c-zirconium(IV) nitride in I-43d, No. 220, Y_Zr, 1 in 12 by r²SCAN -> substitution energy 1.52 eV
YInSe2 in R3m, No. 160 by MACE-MPA-0 (machine-learned potential) -> volume 29.8 Å³ per atom
MgZnGaAl2 in I4mm, In substituting for Mg, 1 in 5 by r²SCAN -> lattice constant a 4.011 Å, lattice constant c 11.31 Å, mean distance from the doped site to its 16 nearest neighbours 3.285 Å, change in volume per atom 1.207 %
Mg2V3O8(100) surface in C2/m, No. 12, 4.9 Å film by HISS (remark: doubtful: this k-mesh is coarse for a metal) -> ionization energy 5.47 eV
K2PdTe2 in C2/m, No. 12, neutral H_i, 35-atom cell by WC -> calculated widest gap near the Fermi level 0.290 eV, calculated gap between filled and empty levels 0.000 eV
PuCoC2 in Amm2, (010) surface, 11.2 Å film by rVV10 (remark: doubtful) -> work function 4.06 eV
wurtzite aluminum arsenide by r²SCAN -> hole mass (harmonic mean over directions) 0.337 m_e, median energy of the optical transitions 4.891 eV
W4SnS10 in Cm, No. 8, isolated sheet, 1 layer by HISS -> electron affinity 5.68 eV
Fe12B5Si in Immm, No. 71, neutral B_Fe (3-fold site), 36-atom cell by HSE06 -> density of states within about 0.4 eV of the Fermi level 0.281 states/eV per atom, spin polarisation near the Fermi level -27.84 %, net spin moment of the cell 60.33 μB, largest spin moment on one atom 2.971 μB
Ba2CoN2, thin film exposing the (001) face, about 13 Å thick (on the ordered crystal's own axes), with O for the outermost N by r²SCAN (remark: doubtful: the run may have ended in a false, metastable or unconverged electronic or spin state) -> work function 1.69 eV
K2ZrF6 in C2/c by HSE06 -> volume 14.8 Å³ per atom; vs measured: volume 14.49 Å³/atom (295 K, diffraction)
MgCdZnTe3(010) surface in Imm2, No. 44, 8.9 Å film by LDA -> electron affinity 3.75 eV
Ag4Zn5(100) surface in I4/mmm, No. 139, 8.2 Å film by PBEsol -> surface energy 1.15 J/m²
MnSnSb2O8 in Cmmm, No. 65 by PET-OMat-S (machine-learned potential) (remark: not the ground state) -> lowest optical phonon at the zone centre (negative if imaginary) -65.10 cm⁻¹
Pb4Sn3S6Se in Cm, No. 8, Au_Pb (site 1 of 4), 1 in 12 by PBEsol (remark: doubtful) -> substitution energy 1.57 eV
Ta3Si2 in P4/mbm, No. 127 by PET-OMAD-S (machine-learned potential) -> formation energy -0.65 eV per atom
IrAg2CuAl4 in P3m1, No. 156, neutral Ag_Al (next to 3 Ir), 32-atom cell by r²SCAN -> mean outward shift of the defect site's first shell of neighbours 0.031 Å, largest shift of a host atom 0.292 Å
TiCo(100) surface in Pnma, No. 62, 13.0 Å film by HSE06 -> density of states within about 0.2 eV of the Fermi level 0.497 states/eV per atom
PtNiCuAl in Pmmm, No. 47, Fe_Ni, 1 in 8 by r²SCAN -> density of states within about 0.4 eV of the Fermi level 0.347 states/eV per atom, spin polarisation near the Fermi level -18.82 %, net spin moment of the cell 2.709 μB, largest spin moment on one atom 2.885 μB
SrPdMnGe2(100) surface in I-4m2, No. 119, 6.4 Å film by PBEsol+DMFT -> largest lasting moment of a d shell in the paramagnet 3.462 μB, largest instantaneous moment of a d shell 3.605 μB
AgCoF4 in Cmmm, Ir substituting for Co, 1 in 4 by r2SCANh (remark: not the ground state; doubtful) -> calculated widest gap near the Fermi level 0.563 eV
SrCa8Pd6 in R-3, No. 148, neutral Sr_i, 30-atom cell, from the pure elements by r2SCAN-L (remark: doubtful: it includes the strain energy of another functional's geometry) -> formation energy 0.64 eV
V7Pt in Im-3m, No. 229, Pd_Pt, 1 in 4 by r²SCAN -> substitution energy 1.49 eV
LaPdAuSn2 in P4/nmm, (100) surface, 6.9 Å film by r2SCAN+SOC (remark: doubtful: it includes the strain energy of another functional's geometry) -> surface energy 1.01 J/m²
MgAgCu2 in I-4m2, No. 119 by MACE-MPA-0 (machine-learned potential) -> shear modulus (Hill average) 21.70 GPa, Young's modulus (Hill average) 60.00 GPa, elastic constant C11 93.51 GPa, elastic constant C12 88.85 GPa, elastic constant C13 74.78 GPa, elastic constant C33 102.5 GPa
Ti2Au3 in I4/mmm, No. 139 by PBEsol -> density of states within about 0.4 eV of the Fermi level 1.004 states/eV per atom, spin polarisation near the Fermi level 7.09 %, largest spin moment on one atom 0.254 μB
NbMnPt14 in P4/mmm, Al substituting for Pt (site 1 of 5), 1 in 28 by optPBE-vdW -> density of states within about 0.4 eV of the Fermi level 0.921 states/eV per atom, spin polarisation near the Fermi level 6.68 %, largest spin moment on one atom 3.728 μB
LaTiAlGe2 in I-4m2, No. 119, vanadium-for-Ti substitution, 1 in 5 by PBEsol -> substitution energy 0.92 eV
Hf2ZrNbN4 in P-6m2, No. 187, W_Zr, 1 in 4 by r²SCAN -> density of states within about 0.4 eV of the Fermi level 0.342 states/eV per atom
Ca5LaN4(010) surface in C2/m, No. 12, 7.2 Å film by r2SCAN+SOC (remark: doubtful: it includes the strain energy of another functional's geometry) -> surface energy 0.92 J/m²
Li3MnO4 (lithium manganate(V)) in Pmn21, No. 31 by SevenNet-l3i5 (machine-learned potential) -> shear modulus (Hill average) 27.52 GPa, Young's modulus (Hill average) 72.08 GPa, Poisson's ratio (Hill average) 0.309
YSc4AlN6 in P2/m, neutral N vacancy (site 4 of 4), 24-atom cell, from the pure elements by HSE06 (remark: doubtful: it includes the strain energy of another functional's geometry) -> formation energy 4.07 eV